Within hybrid DFT (HSE06), Mg2ZnCo2O5 (Imm2) is found to have a highest spin moment of any atom of 2.591 Bohr magnetons. Within hybrid DFT (HSE06), Ba3HfZrTiO9 (P3m1) (remark: doubtful: it includes the strain energy of another functional's geometry) is found to have a Ba3HfZr2O9–Ba3HfTi2O9 mixing energy (P-3m1 endmembers as reference) of -0.017 meV atom⁻¹. A15 V3Ir (Pm-3n) (+3% uniaxial strain along [001]) was studied in DFT (r2SCAN), where its average DOS within approximately ±0.2 eV of the Fermi level equals 0.539 states/eV per atom, its energy difference ΔE with respect to the unstrained lattice equals 15.17 meV atom⁻¹ and its tension-positive uniaxial stress equals 11.71 GPa. ZrTa3Al2 (Fmm2) was studied in DFT (PBEsol), where its longitudinal sound velocity vl (polycrystalline) equals 5.179 km/s, its vt (polycrystal) equals 2.954 km/s and its Debye temperature from elastic constants equals 375.9 K. Within rVV10, hafnium titanium selenide (Hf2TiSe6) (R-3) is found to have a volume of 24.7 Å3/atom. Heusler ZrNi2In (Fm-3m) was studied in TM, where its E_form equals -0.46 eV atom⁻¹. Within DFT (r2SCAN), scheelite CaWO4 (remark: without LO-TO splitting) is found to have a highest Γ-point phonon frequency of 922 cm^-1. As measured, it has a highest zone-centre phonon of 912 cm⁻¹ (scheelite, quoted from earlier observation). Within DFT (PBEsol), ZrWV2 intermetallic (Fm-3m) is found to have a bulk modulus K of 187 GPa. CaAgBi intermetallic (P63mc) was studied in DFT-LDA, where its volume equals 24.7 Å3/atom. Within CAM-B3LYP, Cu4Hg2SiGeS8 (Pm) (uniaxial ε_[100] = +1%, ε⊥ = 0) is found to have a theoretical lowest direct band-gap energy E_dir of 4.249 eV. yttrium germanide (YGe) (P21/m) was studied in HSEsol, where its theoretical energy gap equals 0.00 eV. Measurements on YGe (Cmcm) find a band gap of 0 eV (metallic, no gap). LiNbRhGa (F-43m) was studied in PBE0, where its volume equals 14.0 Å3/atom.